Simulation summary

When the (001) surface of Sn2Cd2SbP3 (C2) (terminated at a different atomic plane) is calculated with r2SCAN+rVV10, the surface formation energy is 0.7 J/m^2.
When the (11-20) surface of PdMgLa (P-62m) is calculated with r2SCAN meta-GGA, the surface formation energy is 0.9 J/m^2.
When Cd3BeTe4 (P-43m) is calculated with evGW0, the calculated band gap E_g is 2.4 eV.
When Ag2In2GeSe6 (Cc) is calculated with HSE06 hybrid DFT, the calculated band gap E_g is 1.5 eV. As measured, it has a band gap of 1.55 eV (300 K, optical absorption edge).
We ran r2SCAN+rVV10 on Al5Ca3Sr4 (P6_3/mmc) (remark: with most of the surface rearranged) and found that its elongation of the equilibrium crystal shape is 1.31, its particle flatness (Wulff model) is 1, its relative area of the most exposed facet family in the Wulff construction is 59 %, its average surface energy of the equilibrium crystal shape is 0.54 J/m^2, its formation energy at a particle size of 5 nm is 0.066 eV atom⁻¹ and its sphericity of the equilibrium crystal shape is 0.95.
We ran r2SCAN+rVV10 on Ag2SrSiS4 (I222) and found that its bulk modulus B is 56 GPa.
When Sn8ZnBe7Sb16 (I-4) is calculated with r2SCAN meta-GGA, the G-modulus is 33 GPa and the E-modulus is 82 GPa.
We ran HSE06 hybrid DFT on PrTaO4 (P21/c) and found that its formation enthalpy is -3.3 eV atom⁻¹.
We ran RPBE on RuTa4 (I4/m) and found that its adsorption energy of atomic hydrogen at the GGA-RPBE level is -0.87 eV, its DFT-RPBE OH adsorption energy is -1.59 eV and its E_ads(H) − E_ads(OH) (RPBE) is 0.72 eV.
We ran r2SCAN+rVV10 on ScCeSi (I4/mmm) and found that its G-modulus is 41 GPa and its E-modulus is 102 GPa.
When PbEu (P4/mmm) is calculated with r2SCAN meta-GGA, the mean atomic volume is 31 Å^3/atom. Experimentally, PbEu (P4/mmm) has a volume of 31.31 Å³/atom (diffraction).
We ran r2SCAN meta-GGA on Sr3CdO4 (Pm-3m) and found that its volumetric mass density is 5.65 g/cc, its E_hull (compound itself excluded from the hull) is 39 meV atom⁻¹ and its cohesion energy is 4.73 eV atom⁻¹.
When Bi5Rh3Ce2 (Cmc2_1) is calculated with r2SCAN meta-GGA, the mean atomic volume is 24 Å^3/atom.
When MnCu2Te2 (R-3m) is calculated with r2SCAN meta-GGA, the volumetric mass density is 6.79 g/cc and the cohesion energy is 3.35 eV atom⁻¹.
When Ni5SiB (Cc) is calculated with r2SCAN meta-GGA, the bulk modulus B is 222 GPa.
When the (211) surface of γ-brass Cd8Au5 is calculated with r2SCAN meta-GGA, the surface formation energy is 0.8 J/m^2.
When a dilute H solute in MgTa2N3 (P63/mcm) is calculated with r2SCAN meta-GGA, the N-site substitutional solution enthalpy of H is 1.62 eV, the ΔH_sol(H on N site) at saturation is 2.02 eV and the relaxation volume of H on the N site is 1.1 Å³.
When SiSeS (P2_1/c) is calculated with r2SCAN+D4, the mean atomic volume is 25 Å^3/atom.
We ran r2SCAN+D4 on the (010) surface of TbB (Cmcm) and found that its WF is 3.5 eV.
We ran G0W0 with spin-orbit coupling on rhombohedral CsGeI3 and found that its calculated band gap E_g is 1.3 eV. Experiment gives CsGeI3 (R3m) a band gap of 1.6 eV.
We ran r2SCAN+rVV10 on In7AlP8 (F-43m) and found that its donor level depth E_C − E_D (hydrogenic model) is 10.1 meV, its effective Bohr radius of a hydrogenic donor is 59.4 Å and its static dielectric constant for point-charge screening is 12.0.
We ran r2SCAN meta-GGA on Zr5PdSb3 (P63/mcm) and found that its G-modulus is 62 GPa and its E-modulus is 159 GPa.
When Zn4MnS5 (P3m1) is calculated with r2SCAN+rVV10, the volumetric mass density is 4.02 g/cc, the E_hull (compound itself excluded from the hull) is 10 meV atom⁻¹ and the cohesion energy is 3.55 eV atom⁻¹.
We ran HSE06, of the electrons alone, at long wavelengths on Sc2SiO5 (C2/c) and found that its birefringence δ is 0.035 and its refr. index is 1.811. Experiment gives Sc2SiO5 (monoclinic C2/c) a refractive index of 1.82 (single crystal, least principal value).
When pyrite PtP2 is calculated with derived from a search for surface states (r2SCAN), the fraction of the bulk semilocal band gap retained at the surface is 14 %.
When ScAg3Cl6 (R-3) is calculated with r2SCAN meta-GGA, the bulk modulus B is 41 GPa.
When a neutral Ga vacancy in Y2PdGa (P21/m) (Ga-rich) is calculated with r2SCAN meta-GGA, the defect formation energy is 1.7 eV.
We ran DFT-LDA on the (013) surface of PtHfSi (Pnma) and found that its surface formation energy is 2.4 J/m^2.
We ran RPBE on the (10-11) surface of Al3ZnZr2 (R-3m) (remark: on the Zr side of (10−11), C next to Zr, O to Al and Zr) and found that its dissociative chemisorption energy of CO2 with fragments on neighbouring sites at the RPBE level is -2.72 eV.
When Bi8Pd3Ce4 (P-4m2) is calculated with r2SCAN+rVV10, the largest atomic magnetic moment is 0.95 μB, the magnetization is 0.00 T, the Fermi-level spin polarization magnitude is 0.00 % and the energetic preference for ferromagnetism over the lowest-lying alternative ordering is -15 meV per magnetic atom.
When Ba2Ge (Pnma) is calculated with r2SCAN meta-GGA, the G-modulus is 12 GPa and the E-modulus is 32 GPa.
When Al2Ca3O6 (I4/mmm) (element: O) is calculated with r2SCAN, harmonic, the RMS displacement of O along one axis at 298 K (r2SCAN) is 0.085 Å.